crystal	symmetry	case	functional	remark	result	lab value
3R-MoS2	R3m	-	DFT (PBE)	-	mean electron mass 0.62 electron masses	MoS2 (P63/mmc): electron mass 0.85 m_e (approximate, electron-doped surface layer, density of order 1e13 cm-2, ARPES)
ScInAl2N4	Pm	+1% biaxial strain in the (100) plane	DFT (PBEsol)	-	energy relative to the unstrained cell 2.134 meV/atom; mean in-plane stress, positive in tension 2.818 GPa	-
Si3CGe2	P3m1	-	DFT (PBEsol)	-	volume 17 Å³ per atom	-
LiMgH2	P4/mmm	P = 10 GPa	PET-OMAD-S (machine-learned potential)	-	bulk modulus 69 GPa	-
Tl2BiSbTe4	C2/m	-	PBE0	-	theoretical smallest direct gap 0.870 eV	-
HfZr5O6	P-6	-	DFT (PBE)	doubtful: it includes the strain energy of another functional's geometry	energy of formation -2.7 eV per atom	-
NaAg7O4	R-3m	-	MACE-MPA-0 (machine-learned potential)	-	shear modulus (Hill average) 3.25 GPa; Young's modulus (Hill average) 9.56 GPa; elastic constant C11 53.67 GPa; elastic constant C12 48.88 GPa; elastic constant C13 52.48 GPa; elastic constant C33 67.54 GPa	-
ordered Mg0.5Zn0.5O	Pmn21	+3% [001] uniaxial strain	DFT (PBE)	-	theoretical smallest direct gap 1.708 eV	Mg0.5Zn0.5O (alloy, P63mc): band gap 4.5 eV (film)
ordered AgIn0.5Ga0.5S2	I-4	-1.6% [001] uniaxial strain	PBE+D3(BJ)	-	volume 23 Å³ per atom	-
Ge3Hf3N8	Cc	-	DFT (r2SCAN)	-	volume 15 Å³ per atom	-
ordered Ba0.5Sr0.5HfO3	P4/mmm	(100) in-plane biaxial strain of +2%	DFT (PBEsol)	-	theoretical band gap 3.4 eV	-
ordered AlP0.5As0.5	P-4m2	-	PBE+D3(BJ)	-	theoretical smallest direct gap 1.488 eV	-
ordered W0.25Mo0.75Te2	P-6m2	-	rVV10	-	volume 27 Å³ per atom	-
In2AlSbAs2	P3m1	-	revPBE	-	volume 31 Å³ per atom	-
ordered ReSSe0.5Te0.5	P3m1	-	PET-OMAD-S (machine-learned potential)	doubtful: it includes the strain energy of another functional's geometry	energy of formation -0.1 eV per atom	-
CaMnFeP2	I-4m2	-	DFT (PBEsol)	-	volume 14 Å³ per atom	-
zirconium germanate	Cmmm	-	GW (G0W0 from PBE)	-	theoretical band gap 2.8 eV	-
lonsdaleite (carbon)	-	-	SCAN	-	volume 6 Å³ per atom	volume 5.66 Å³/atom (diffraction)
Mn2RhCoGe2	P-6m2	-	DFT (r2SCAN)	-	density of states within about 0.2 eV of the Fermi level 0.527 states/eV per atom; spin polarisation near the Fermi level -19.52 %; largest spin moment on one atom 3.505 μB	-
VW3	Cmmm	(010) in-plane biaxial strain of +2.4%	DFT (r2SCAN)	doubtful	energy relative to the unstrained cell 22.71 meV/atom	-
InAlN2	P3m1	-1% uniaxial strain along [0001]	HSE06@PBE	-	theoretical smallest direct gap 2.136 eV	Al0.5In0.5N (alloy, wurtzite, P63mc): optical gap 2.56 eV (film, sputtered on sapphire, degenerate n-type 10^20-10^21 cm-3, Burstein-Moss shifted)
gamma′-Pt3Al	-	(001) in-plane biaxial strain of +1.6%	PET-OMat-S (machine-learned potential)	-	volume 15 Å³ per atom	-
InGaAlAs3	Cm	Cm atomic arrangement with 71% mixed pairs	DFT-LDA	-	volume 24 Å³ per atom	-
sodium hexafluoroantimonate	Fm-3m	+1.6% [110] uniaxial strain	DFT (PBEsol)	-	mean electron mass 0.91 electron masses	-